DFT (PBEsol) run on Y3LaO6 (R3, rhombohedral), biaxially strained by -0.5% in the (0001) plane finished: cell parameter a = 5.828 Å, lattice parameter c = 15.10 Å, density ρ = 5.624 g cm⁻³, average nearest-neighbor distance = 2.232 Å, smallest first-neighbour distance of oxygen = 2.211 Å, maximum distance from O to its first-shell neighbors = 2.536 Å
HSE06@PBE run on TaAgS3 (R3c, rhombohedral) finished: calculated band gap = 1.53 eV
HSE06@PBE run on Cd2SSe (Pm), -1% uniaxial strain along [100] finished: calculated band gap = 1.62 eV
rev-vdW-DF2 run on SnCdO2 (P4mm), at 1 GPa finished: ΔV/V = -2.574 %
DFT (PBE) run on GaMg3P (Pm-3m, cubic) finished: B_0 = 41 GPa
DFT (PBEsol) run on CdAuP3 (C2/m), -1% biaxial strain in the (010) plane finished: maximum distance from P to its first-shell neighbors = 2.619 Å, out-of-plane strain normal to (010) = 0.732 %
DFT (PBE) run on BaF2 (Fm-3m, cubic), in the unit cell of SrF2 finished: lowest optical-branch frequency at the BZ center (negative for an imaginary mode) = 273.2 1/cm, average high-frequency dielectric constant = 2.543, n_∞ (orientational average) = 1.595, extraordinary minus ordinary refractive index = 0.000; vs experiment: unstrained BaF2 (fluorite, Fm-3m): electronic permittivity = 2.157 (80 K); unstrained BaF2 (phase not stated): refractive index = 1.518 (at 589 nm, cation coordination 9, mean if anisotropic)
DFT-LDA run on NbLa3O7 (Cmcm, orthorhombic), -2.4% uniaxial strain parallel to [100] (remark: doubtful) finished: electron effective mass = 1.37 m₀
DFT (PBEsol) run on ZrGeO4 (Pmma) finished: orientationally averaged effective hole mass (harmonic average) = 2.161 m₀
DFT (PBE) run on MnO2 (P4_2nm, tetragonal), biaxially strained by +1.5% in the (001) plane finished: total magnetic moment per atom = 0.00 μB per atom
PET-MAD-S 1.6 (machine-learned potential) run on Ru2B3 (P63/mmc) (remark: without LO-TO splitting) finished: highest-frequency Γ mode without LO–TO splitting = 723 1/cm
DFT (PBE) run on HgZn3S4 (P3m1), +1.5% biaxial strain in the (0001) plane finished: electron effective mass = 0.12 m₀
DFT (PBE) run on ordered Ni5Ga1.5Al1.5 (Pm, monoclinic) finished: cell parameter a = 5.036 Å, lattice parameter b = 3.725 Å, lattice parameter c = 10.07 Å, β (conventional cell) = 95.90 °
DFT (PBE) run on AlGaInSb3 (Cm, monoclinic) finished: orientationally averaged effective hole mass (harmonic average) = 0.064 m₀
SevenNet-0 (machine-learned potential) run on Na2SeO (P-6m2, hexagonal) (remark: without LO-TO splitting) finished: highest-frequency Γ mode without LO–TO splitting = 790 1/cm
DFT (PBE) run on Ni3PtMo4 (P4/mmm, tetragonal) finished: atomic volume = 13.8 Å3/atom
DFT (PBE) run on Sc2YLuO6 (P4/mmm, tetragonal) (remark: doubtful) finished: orientationally averaged effective hole mass (harmonic average) = 0.949 m₀
DFT-LDA run on Ta3SbO10 (Pm, monoclinic) finished: orientationally averaged effective hole mass (harmonic average) = 2.163 m₀
DFT (PBEsol) run on Al2LaScO6 (P-3m1, trigonal) finished: formation energy from the elements = -3.15 eV atom⁻¹
hybrid DFT (HSE06) run on BN (P-6m2), +2% biaxial strain in the (0001) plane finished: calculated band gap = 5.57 eV; vs experiment: unstrained BN (P-6m2): optical gap = 6.04 eV (deep-UV cryogenic micro-photoluminescence of the exciton)
PET-OMat-S (machine-learned potential) run on rock-salt HgS (Fm-3m) (remark: doubtful: it includes the strain energy of another functional's geometry) finished: structural energy difference relative to the P3221 form = 164.5 meV atom⁻¹
DFT (PBE) run on Co6FeMn (P4/mmm, tetragonal) (remark: doubtful) finished: total magnetic moment per atom = 1.76 μB per atom
DFT (PBE) run on Ge4S2SeTe (I-4m2, tetragonal) finished: formation energy from the elements = -0.12 eV atom⁻¹
SevenNet-0 (machine-learned potential) run on AlGaBAs3 (P3m1, trigonal), biaxially strained by +0.8% in the (0001) plane finished: lowest optical-branch frequency at the BZ center (negative for an imaginary mode) = 60.62 1/cm
PW91 run on Te2SiO6 (P21/c) (remark: doubtful: it includes the strain energy of another functional's geometry) finished: formation energy from the elements = -1.55 eV atom⁻¹
PBEsol+D3(BJ) run on K3SbTe4 (R3c, rhombohedral) finished: electron effective mass = 0.45 m₀
DFT (PBE) run on Mg3Cd3SSe5 (P3m1, trigonal) finished: calculated E_g (direct) = 1.130 eV
PBE+U run on Fe2Rh3AgO8 (R3m, rhombohedral) finished: maximum spin magnetic moment on a single atom = 4.210 Bohr magnetons
DFT (r2SCAN) run on TiZr2Pb3O9 (Amm2, orthorhombic), biaxially strained by -3% in the (100) plane (remark: doubtful) finished: orientationally averaged effective hole mass (harmonic average) = 0.715 m₀
HSE06@PBE run on Al2In2S5O (C2, monoclinic), +1% uniaxial strain parallel to [100] finished: calculated band gap = 1.68 eV
GLLB-SC run on PbCl2 (P4_2/mnm, tetragonal), in the unit cell of CaCl2 finished: electron effective mass = 0.60 m₀
DFT (PBEsol) run on D022-Ga3Ti finished: lowest optical-branch frequency at the BZ center (negative for an imaginary mode) = 125.1 1/cm